Calculated properties

r2SCAN+U shifted to the HSE06 gap gives La2MoO5 (space group I4/m) a refractive index at long wavelengths of 2.42, an electronic permittivity of 5.83, a refractive index at 589 nm of 2.66, a birefringence at long wavelengths of 0.370, a birefringence at 589 nm of 0.773 and an onset of direct absorption at 1 per μm of 1.75 eV.
r2SCAN+U shifted to the HSE06 gap gives GdCoTeO6 (space group P-31c) a refractive index at long wavelengths of 2.01, an electronic permittivity of 4.04, a refractive index at 589 nm of 2.05, a birefringence at long wavelengths of 0.076, a birefringence at 589 nm of 0.086 and a Abbe number of 32.
r2SCAN shifted to the HSE06 gap gives ordered Mg0.5Hg0.5O (space group C2/c) a refractive index at long wavelengths of 2.19, an electronic permittivity of 4.82, a refractive index at 589 nm of 2.28, a birefringence at long wavelengths of 0.374, a birefringence at 589 nm of 0.426 and a Abbe number of 19.
r2SCAN shifted to the HSE06 gap gives Cs2KPuO5 (space group Immm) a refractive index at long wavelengths of 1.94, an electronic permittivity of 3.77, a refractive index at 589 nm of 2.02, a birefringence at long wavelengths of 0.036, a birefringence at 589 nm of 0.058 and a Abbe number of 13.
r2SCAN shifted to the HSE06 gap gives MgMoO4 (magnesium molybdate) (space group I41/amd) a refractive index at long wavelengths of 2.01, an electronic permittivity of 4.02, a refractive index at 589 nm of 2.05, a birefringence at long wavelengths of 0.074, a birefringence at 589 nm of 0.079 and a Abbe number of 30. Measurements on MgMoO4 (C2/m) find a refractive index of 1.82 (powder, at 589 nm, least principal value, grain immersion in white light).
r2SCAN shifted to the HSE06 gap + SOC predicts that RbTl2Np3O12 (space group R-3m) has a refractive index at long wavelengths of 2.20, an electronic permittivity of 4.85, a refractive index at 589 nm of 2.40, a birefringence at long wavelengths of 0.099, a birefringence at 589 nm of 0.268 and an onset of direct absorption at 1 per μm of 2.29 eV.
r2SCAN shifted to the HSE06 gap + SOC gives CsTl2Sc3F12 (space group R-3m) a refractive index at long wavelengths of 1.57, an electronic permittivity of 2.45, a refractive index at 589 nm of 1.58, a birefringence at long wavelengths of 0.037, a birefringence at 589 nm of 0.038 and a Abbe number of 44.
r2SCAN shifted to the HSE06 gap gives LaAg(CO3)2 (space group C2/c) a refractive index at long wavelengths of 1.74, an electronic permittivity of 3.02, a refractive index at 589 nm of 1.76, a birefringence at long wavelengths of 0.115, a birefringence at 589 nm of 0.122 and a Abbe number of 48.
r2SCAN+rVV10 shifted to the HSE06 gap gives Rb3Bi2SbTe6 (space group C2/m) a refractive index at long wavelengths of 3.36, an electronic permittivity of 11.3, a refractive index at 589 nm of 4.75, a birefringence at long wavelengths of 0.456, a birefringence at 589 nm of 1.529 and an onset of direct absorption at 1 per μm of 1.82 eV.
r2SCAN+rVV10 shifted to the HSE06 gap gives Hg2GeTe4 (space group I-4) a refractive index at long wavelengths of 3.52, an electronic permittivity of 12.4, a refractive index at 589 nm of 4.24, a birefringence at long wavelengths of 0.048, a birefringence at 589 nm of 0.250 and an onset of direct absorption at 1 per μm of 0.88 eV.
r2SCAN+rVV10 shifted to the HSE06 gap gives PbBi6Te10 (space group R-3m) a refractive index at long wavelengths of 4.97, an electronic permittivity of 24.7, a refractive index at 589 nm of 7.39, a birefringence at long wavelengths of 0.195, a birefringence at 589 nm of 0.895 and an onset of direct absorption at 1 per μm of 1.10 eV.
r2SCAN+U+rVV10 shifted to the HSE06 gap gives Mn5SnO12 (space group C2/m) a refractive index at long wavelengths of 2.42, an electronic permittivity of 5.88, a refractive index at 589 nm of 2.58, a birefringence at long wavelengths of 0.484, a birefringence at 589 nm of 0.564 and a Abbe number of 12.
r2SCAN+U shifted to the HSE06 gap predicts that KCe2NbO6 (space group C2/m) has a refractive index at long wavelengths of 1.97, an electronic permittivity of 3.90, a refractive index at 589 nm of 2.03, a birefringence at long wavelengths of 0.017, a birefringence at 589 nm of 0.030 and a Abbe number of 19.
r2SCAN+U shifted to the HSE06 gap predicts that Li2AlCrO4 (space group P2/m) has a refractive index at long wavelengths of 1.85, an electronic permittivity of 3.41, a refractive index at 589 nm of 1.87, a birefringence at long wavelengths of 0.097, a birefringence at 589 nm of 0.105 and a Abbe number of 49.
r2SCAN shifted to the HSE06 gap predicts that La3InO6 (space group Cmc21) has a refractive index at long wavelengths of 1.99, an electronic permittivity of 3.95, a refractive index at 589 nm of 2.03, a birefringence at long wavelengths of 0.051, a birefringence at 589 nm of 0.057 and a Abbe number of 33.
r2SCAN+rVV10 shifted to the HSE06 gap gives GaSI (space group Pca21) a refractive index at long wavelengths of 2.22, an electronic permittivity of 4.91, a refractive index at 589 nm of 2.33, a birefringence at long wavelengths of 0.181, a birefringence at 589 nm of 0.216 and a Abbe number of 14.
r2SCAN shifted to the HSE06 gap gives GeS2 (germanium(IV) sulfide) (space group I-42d) a refractive index at long wavelengths of 2.34, an electronic permittivity of 5.49, a refractive index at 589 nm of 2.46, a birefringence at long wavelengths of 0.082, a birefringence at 589 nm of 0.081 and a Abbe number of 16. Measurements on GeS2 (amorphous) find a refractive index of 2.1635 (at 532 nm).
r2SCAN+rVV10 shifted to the HSE06 gap predicts that LiBa2AsO (space group P21/m) has a refractive index at long wavelengths of 2.48, an electronic permittivity of 6.15, a refractive index at 589 nm of 2.75, a birefringence at long wavelengths of 0.061, a birefringence at 589 nm of 0.459 and an onset of direct absorption at 1 per μm of 1.70 eV.
r2SCAN shifted to the HSE06 gap predicts that CsRe(PO4)2 (space group P-3) has a refractive index at long wavelengths of 1.87, an electronic permittivity of 3.51, a refractive index at 589 nm of 1.58, a birefringence at long wavelengths of 0.104, a birefringence at 589 nm of 1.121 and an onset of direct absorption at 1 per μm of 1.75 eV.
r2SCAN+rVV10 shifted to the HSE06 gap gives NaAgS5 (space group P2/c) a refractive index at long wavelengths of 2.25, an electronic permittivity of 5.08, a refractive index at 589 nm of 2.41, a birefringence at long wavelengths of 0.355, a birefringence at 589 nm of 0.456 and an onset of direct absorption at 1 per μm of 2.38 eV.
r2SCAN+rVV10 shifted to the HSE06 gap predicts that C8H11Cl2O2PPd (space group P-1) has a refractive index at long wavelengths of 1.80, an electronic permittivity of 3.22, a refractive index at 589 nm of 1.84, a birefringence at long wavelengths of 0.188, a birefringence at 589 nm of 0.214 and a Abbe number of 23.
r2SCAN shifted to the HSE06 gap predicts that Cd7P10 (space group Fdd2) has a refractive index at long wavelengths of 3.26, an electronic permittivity of 10.6, a refractive index at 589 nm of 3.96, a birefringence at long wavelengths of 0.053, a birefringence at 589 nm of 0.040 and an onset of direct absorption at 1 per μm of 1.98 eV.
r2SCAN+rVV10 shifted to the HSE06 gap gives C13H16N2O2 (space group Cc) a refractive index at long wavelengths of 1.75, an electronic permittivity of 3.07, a refractive index at 589 nm of 1.81, a birefringence at long wavelengths of 0.077, a birefringence at 589 nm of 0.078 and a Abbe number of 19.
r2SCAN+rVV10 shifted to the HSE06 gap gives K2BaThS4 (space group P2/m) a refractive index at long wavelengths of 2.10, an electronic permittivity of 4.40, a refractive index at 589 nm of 2.19, a birefringence at long wavelengths of 0.121, a birefringence at 589 nm of 0.147 and a Abbe number of 15.